## AlHfNiPd [F-43m, No. 216]
PBEsol results
cell volume per atom: 14.9 A^3/atom

## AuZn5 [F-43m]
r2SCAN results
cell volume per atom: 14.7 A^3/atom

## LaO6Pb2Ta [C2/m, No. 12]
MACE-MPA-0 (machine-learned potential) results
cell volume per atom: 15.8 A^3/atom

## BaPPt2 [I41/amd, No. 141]
HSE06 results
cell volume per atom: 26.2 A^3/atom

## Ag2AlBaMg [I-4m2, No. 119], +0.5% [110] uniaxial strain
r2SCAN results
cell volume per atom: 25.0 A^3/atom

## CrCsTe2 [R3m, No. 160], under an applied pressure of 2 GPa
MACE-MPA-0 (machine-learned potential) results
cell volume per atom: 31.7 A^3/atom

## PdPt7 [Fm-3m, No. 225], ε_biax = +2.25% in the (001) plane
PET-MAD-S 1.6 (machine-learned potential) results
cell volume per atom: 15.4 A^3/atom

## CoGe4Pd3Sr2 [P-4m2, No. 115]
r2SCAN results
cell volume per atom: 19.4 A^3/atom

## Ag2Co2CuRu [C2/m, No. 12]
PBEsol results
cell volume per atom: 13.5 A^3/atom

## FePd3Ag [Cmcm]
HISS results
remark: doubtful: it relaxed to a cell whose proportions differ from the given one's by over 8%
cell volume per atom: 15.5 A^3/atom

## C34H44 [P-1, No. 2], under an applied pressure of 1 GPa
HSE06+D3 results
cell volume per atom: 7.7 A^3/atom
experiment: C34H44 (P-1) at ambient pressure: volume 8.63 Å³/atom (223 K, diffraction)

## BeSe2Zn [Cm, No. 8], -0.8% [010] uniaxial strain
r2SCAN results
cell volume per atom: 19.8 A^3/atom